First-principles data

Measurements on CaZrO3 (Pnma) find a formation enthalpy of -1767 kJ/mol (298 K, Kubaschewski's thermochemical tables).
Q: What does vdW-DF give for CaZrO3 (space group Amm2)?
A: The heat of formation is -3.48 eV per atom.

Q: What does r²SCAN give for Sr2RuAlSe6 (space group Fm-3m, cubic)?
A: The heat of formation is -0.91 eV per atom.